First-principles data

At the PW91 level, wurtzite BP (P63mc) shows a cell volume per atom of 11.8 A^3/atom. When BP (F-43m) is measured, the volume is 11.68 Å³/atom (diffraction).

According to PBE, cubic Ni8Fe3Si5 (No. 221) has a cell volume per atom of 11.2 A^3/atom.

According to PET-MAD-S 1.6 (machine-learned potential), orthorhombic GeSb2Se2Te2 (No. 44) (pressurized to 0.5 GPa) has a cell volume per atom of 29.8 A^3/atom.

According to MACE-MPA-0 (machine-learned potential), tetragonal TiSnSr2O6 (No. 123) has a cell volume per atom of 13.0 A^3/atom.

According to PBE, α-caesium tin bromide has a cell volume per atom of 40.8 A^3/atom.

At the PBE level, CsCl-type CoBe shows a cell volume per atom of 8.8 A^3/atom. When CoBe (Pm-3m) is measured, the volume is 8.85 Å³/atom (diffraction).

According to PBEsol, hcp Cd (P63/mmc) has a cell volume per atom of 21.1 A^3/atom. In the lab, Cd (P63/mmc) shows a volume of 21.59 Å³/atom (diffraction).

According to PBE, tetragonal Y2TbO4Cl (No. 123) (pressurized to 3 GPa) has a cell volume per atom of 16.4 A^3/atom.

According to PBEsol, trigonal Al2GaP3 (No. 156) has a cell volume per atom of 20.4 A^3/atom.

At the PW91 level, AuMn (Pm-3m) (remark: not the ground state) shows a cell volume per atom of 16.6 A^3/atom.

At the rev-vdW-DF2 level, hexagonal MnBN2 (No. 187) shows a cell volume per atom of 12.4 A^3/atom.

At the PET-MAD-S 1.6 (machine-learned potential) level, trigonal VInC2 (No. 156) shows a cell volume per atom of 13.8 A^3/atom.

At the PBE level, orthorhombic NiPt2Sb2 (No. 72) shows a cell volume per atom of 18.1 A^3/atom.

At the PBE level, InAl3Sb4 (Pmm2) (-2.25% biaxial strain in the (100) plane) shows a cell volume per atom of 30.7 A^3/atom.

According to PBEsol, orthorhombic ordered Ga0.75In0.25N (No. 47) has a cell volume per atom of 10.3 A^3/atom.

According to PBEsol, L12 AuCu3 (No. 221) has a cell volume per atom of 12.8 A^3/atom. In the lab, it shows a volume of 13.08 Å³/atom (diffraction).

At the MACE-MPA-0+D3(BJ) (machine-learned potential) level, monoclinic Al2S3 (dialuminum trisulfide) (No. 9) (ε_biax = -3% in the (001) plane) shows a cell volume per atom of 20.3 A^3/atom.

At the PBEsol level, rhombohedral InSbSe3 (No. 160) shows a cell volume per atom of 24.3 A^3/atom.

At the LDA level, tetragonal ZnPb2S2Te (No. 107) (pressurized to 4.5 GPa) shows a cell volume per atom of 24.9 A^3/atom.

According to rev-vdW-DF2, monoclinic MoTaSe4 (No. 10) has a cell volume per atom of 21.0 A^3/atom.

At the r²SCAN level, trigonal GeSnC (No. 156) shows a cell volume per atom of 21.0 A^3/atom.

At the PBEsol level, tetragonal Sn2CuAgNi4 (No. 123) (under uniaxial strain of -1% in the [100] direction) shows a cell volume per atom of 13.5 A^3/atom.

According to rigid-ion Morse (force field), cubic ordered Ba0.5Ca0.5TiO3 (No. 225) has a cell volume per atom of 12.2 A^3/atom.

At the PBE level, rhombohedral TiAgS2 (No. 160) shows a cell volume per atom of 17.8 A^3/atom.

According to r²SCAN+rVV10, WRu2Al (Fm-3m) has a cell volume per atom of 14.1 A^3/atom.

According to rev-vdW-DF2, FeCl2 (R-3m) has a cell volume per atom of 20.4 A^3/atom. Measurements on FeCl2 (R-3m) find a volume of 21.91 Å³/atom (diffraction).

According to r²SCAN, AlCu (P4/mmm) (remark: doubtful: it relaxed to a cell whose proportions differ from the given one's by over 8%) has a cell volume per atom of 13.0 A^3/atom. In experiments on AlCu (C2/m), the volume is 14.03 Å³/atom (diffraction).

At the MACE-MPA-0+D3(BJ) (machine-learned potential) level, tetragonal LiOH (anhydrous lithium hydroxide) (No. 129) (under uniaxial strain of +1.5% in the [100] direction) shows a cell volume per atom of 8.9 A^3/atom. When unstrained LiOH (P4/nmm) is measured, the volume is 9.08 Å³/atom (diffraction).

At the LDA level, AlSn (P63/mmc) shows a cell volume per atom of 23.0 A^3/atom.

At the r²SCAN level, orthorhombic AgAu7 (No. 47) (under uniaxial strain of -0.75% in the [001] direction) shows a cell volume per atom of 17.5 A^3/atom.

According to PBEsol, monoclinic Sr2AlTaO6 (strontium aluminum tantalate) (No. 12) has a cell volume per atom of 11.8 A^3/atom.

At the PET-MAD-S 1.6 (machine-learned potential) level, rhombohedral Pb3Sn2Si3 (No. 160) (ε_biax = +2% in the (0001) plane) shows a cell volume per atom of 32.4 A^3/atom.